{"formula": "monoclinic Bi₄NiFe₂Mn₂", "sg": "C2/m, No. 12", "xc": "r²SCAN", "bulk modulus B [GPa]": 51}
{"formula": "orthorhombic SnSr₇N₆", "sg": "Pbcn, No. 60", "xc": "r²SCAN", "bulk modulus B [GPa]": 63}
{"formula": "Ni(HF2)3", "sg": "P-1", "xc": "r2SCAN+U", "bulk modulus B [GPa]": 11}
{"formula": "perovskite KZnF3", "sg": "Pm-3m", "xc": "PBEsol", "bulk modulus B [GPa]": 80, "observed": "bulk modulus 80 GPa (adiabatic)"}
{"formula": "trigonal Ir₄CaSr", "sg": "P-3m1, No. 164", "xc": "r²SCAN", "bulk modulus B [GPa]": 173}
{"formula": "hexagonal NaGeSi₂As₃", "sg": "P6₃/m, No. 176", "xc": "r2SCAN+rVV10", "bulk modulus B [GPa]": 21}
{"formula": "monoclinic AcTe₂", "sg": "P2₁/c, No. 14", "xc": "r2SCAN+rVV10", "bulk modulus B [GPa]": 51}
{"formula": "trigonal magnesium telluride", "sg": "P3m1, No. 156", "xc": "r2SCAN+rVV10", "bulk modulus B [GPa]": 33}
{"formula": "orthorhombic Cu₈ThY₃", "sg": "Pmm2, No. 25", "xc": "r²SCAN", "bulk modulus B [GPa]": 84}
{"formula": "cubic Fe₄TiSc", "sg": "F-43m, No. 216", "xc": "r²SCAN", "bulk modulus B [GPa]": 133}
{"formula": "cubic CoLiC₄O₄", "sg": "P-43m, No. 215", "xc": "r²SCAN", "bulk modulus B [GPa]": 31}
{"formula": "cubic Ni₁₆Dy₆Si₇", "sg": "Fm-3m, No. 225", "xc": "PBEsol", "bulk modulus B [GPa]": 158}